With PET-OMat-S (machine-learned potential), we obtain for Ta4GaGeC2 [P-6m2, #187] an incompressibility of 196 GPa.
Calculations on ordered Ge0.9Si0.1 [R3m, #160] with r2SCAN meta-GGA yield an orientationally averaged effective hole mass (harmonic average) of 0.071 mₑ.
With DFT (PBEsol), we obtain for TaNb3V6Al2 [R3m] a formation energy from the elements of -0.13 eV atom⁻¹.
Calculations on SrCa3Ge2O8 [Pm, #6] with r2SCAN meta-GGA yield a lowest Γ-point phonon frequency excluding acoustic modes (imaginary reported as negative) of -71.71 cm-1.
Calculations on BeCd2Zn5Se8 [R3m] with HSE06 hybrid DFT yield a theoretical direct band gap of 1.929 eV.
Calculations on zinc selenide [P6_422, #181] with HSE06 hybrid DFT yield a theoretical bandgap of 1.64 eV. Experiment gives ZnSe (F-43m) a band gap of 2.7 eV (p-type).
With MACE-MPA-0 (machine-learned potential), we obtain for Rb3K3OTe2 [Fmm2, #42] a highest Gamma-point phonon wavenumber of the calculated cell of 304.3 cm-1 and a Rb6OTe2–K6OTe2 mixing energy (Fm-3m endmembers as reference) of 7.405 meV atom⁻¹.
With r²SCAN+D3(BJ), we obtain for sulfur dioxide [C2/c, #15] (remark: without LO-TO splitting) a highest-frequency Γ mode without LO–TO splitting of 914 cm-1. In the lab, SO2 (Aea2) shows a highest zone-centre phonon of 1322 cm⁻¹ (infrared absorption).
With HSE06 hybrid DFT, we obtain for titanium [Pm-3n, #223] an average DOS within approximately ±0.2 eV of the Fermi level of 0.498 states/eV per atom, a spin polarization around the Fermi energy of -54.32 % and a largest local spin magnetic moment μ_spin of 1.083 μ_B.
Calculations on CN6O [Pnma, #62] (at 2 GPa) with rVV10 yield a lowest Γ-point phonon frequency excluding acoustic modes (imaginary reported as negative) of 36.37 cm-1.
Calculations on rhombohedral perovskite cesium germanium chloride with SOGGA yield a theoretical bandgap of 1.07 eV.
Calculations on Mg2HgZn5Se8 [P3m1] (+1.5% uniaxial strain along [11-20]) with DFT (PBEsol) yield a lowest Γ-point phonon frequency excluding acoustic modes (imaginary reported as negative) of 15.90 cm-1.